Calculated properties

| compound | space group | case | measured | method | result |
|---|---|---|---|---|---|
| CdMg2S4Zn | P-42m, No. 111 | - | - | LDA | K_0 68 GPa |
| tetragonal YOF | P4/nmm | - | YOF (R-3m): volume 13.10 Å³/atom (diffraction) | PBEsol | average volume per atom 13.1 Å3/atom |
| HfSi7 | Fm-3m | - | - | r2SCAN | theoretical band gap 0.00 eV |
| AsS2Tl | R3m, No. 160 | - | - | r2SCAN | frequency of the lowest Γ-point optical mode (negative values denote imaginary frequencies) -63.51 cm-1 |
| GeInTe2 | R-3m, No. 166 | - | - | PBEsol | average volume per atom 27.4 Å3/atom |
| Hg2NiRh | P4/mmm, No. 123 | - | - | r2SCAN | average volume per atom 16.0 Å3/atom |
| CdCl6Sn | R-3, No. 148 | - | - | SevenNet-l3i5 (machine-learned potential) | isotropic shear modulus μ (Hill approximation) 11.99 GPa; isotropic Young's modulus in the Voigt–Reuss–Hill (VRH) scheme 30.63 GPa; C11 36.59 GPa; C12 12.29 GPa; C13 16.64 GPa; C33 44.65 GPa |
| AuInZr | F-43m, No. 216 | lattice fixed to that of TiAuIn | - | HSE06 | theoretical minimum direct energy gap 0.924 eV |
| Ti2FeIr2PdAl2 | P-4m2 | -2% biaxial strain in the (001) plane | - | PBEsol | frequency of the lowest Γ-point optical mode (negative values denote imaginary frequencies) 99.67 cm-1 |
| Br6LiRb2Rh | P-3m1, No. 164 | +3% [11-20] uniaxial strain | - | r2SCAN | average volume per atom 30.9 Å3/atom |
| Mg3Y6Cu2Ni | Cmmm | +0.5% biaxial strain in the (010) plane | - | HSE06 | average volume per atom 24.5 Å3/atom |
| CdMg4Rh | P4/mmm, No. 123 | - | - | SCAN+rVV10 | electronic density of states near the Fermi level (within about 0.2 eV) 0.298 states/eV per atom |
| CuPd3Pt2 | P4/mmm, No. 123 | - | - | AM05 | electronic density of states near the Fermi level (within about 0.4 eV) 1.383 states/eV per atom |
| Cl2Mg2S | P-3m1, No. 164 | - | - | r2SCAN+rVV10 | hole eff. mass (directional harmonic avg.) 0.684 mₑ |
| Mg2P2Sr | P-3m1, No. 164 | +2.4% [0001] uniaxial strain | - | HSE06 | theoretical band gap 2.14 eV |
| LaPdZnGe2 | I-4m2 | +2% biaxial strain in the (110) plane, other dimensions held | - | PBEsol | frequency of the lowest Γ-point optical mode (negative values denote imaginary frequencies) 31.55 cm-1 |